r2SCAN predicts that a substitutional antimony impurity at the silicon site (SbSi) (next to 4 Hf and 4 Si) in monoclinic HfSi<sub>2</sub> (hafnium disilicide) (space group C2/c, no. 15) (1/20 substitution) has an energy of substitution of 1.12 eV.

r2SCAN+rVV10 predicts that a neutral vacancy on the niobium sublattice (VNb) (site 2 of 2) in trigonal Nb<sub>2</sub>WMoSe<sub>8</sub> (space group P3m1, no. 156) (36-atom supercell, referenced to the pure elements) has a formation energy E<sub>f</sub> of 4.98 eV.

PET-MAD-S 1.6 (machine-learned potential) predicts that a substitutional indium impurity at the tin site (InSn) (site 6 of 7) in orthorhombic Sn<sub>7</sub>Ge<sub>2</sub>Si<sub>5</sub> (space group Imm2, no. 44) (1/14 substitution) has an energy of substitution of 0.00 eV.

r2SCAN predicts that a film, in (100) orientation, of BaMg<sub>2</sub>Ge<sub>2</sub> (roughly 9 Å in thickness, outermost Mg sites occupied by Cd) has a work function φ of 3.30 eV.

HSE06 predicts that a (1 1 0)-oriented monoclinic Sr<sub>2</sub>In<sub>3</sub>Bi<sub>2</sub> surface (space group C2/m, no. 12) (14.2 Å thin film) (remark: doubtful: it includes the strain energy of another functional's geometry) has an E<sub>surf</sub> of 0.34 J/m².

r2SCAN predicts that monoclinic Li<sub>2</sub>PtO<sub>3</sub> (lithium platinate) (space group C2/m, no. 12) has a calculated bandgap energy of 2.41 eV. Experiment gives it a band gap of 2.3 eV (UV-visible reflectance).

optB86b-vdW gives a film, in (010) orientation, of AlCu (with a thickness of about 8 Å, orientation given in the ordered crystal's own axes) (remark: doubtful) an average DOS within approximately ±0.2 eV of the Fermi level of 0.392 states/eV per atom.

r2SCAN gives a substitutional tellurium impurity at the selenium site (TeSe) (next to 1 Cu and 1 Nb) in monoclinic KCu<sub>2</sub>NbSe<sub>4</sub> (space group Pm, no. 6) (1/16 substitution) an energy of substitution of 0.65 eV.

AM05 gives the (100) surface of Sr4Sb2O (space group I4mm) (7.4 Å film) (remark: doubtful: it includes the strain energy of another functional's geometry) an E<sub>surf</sub> of 0.85 J/m².

r2SCAN gives a substitutional tellurium impurity at the sulfur site (TeS) (site 1 of 3) in a sheet of Hf<sub>2</sub>Pt<sub>2</sub>S<sub>3</sub>Se<sub>5</sub> (1/9 substitution) an ionization potential (IP) of 5.89 eV.

BEEF-vdW gives cubic TaNb<sub>3</sub>Ni<sub>16</sub>Al<sub>4</sub> (space group P-43m, no. 215) an average DOS within approximately ±0.4 eV of the Fermi level of 0.910 states/eV per atom.

r2SCAN gives tetragonal Cs<sub>2</sub>MoF<sub>5</sub> (space group P4/mmm, no. 123) a maximum local spin moment of 2.535 Bohr magnetons.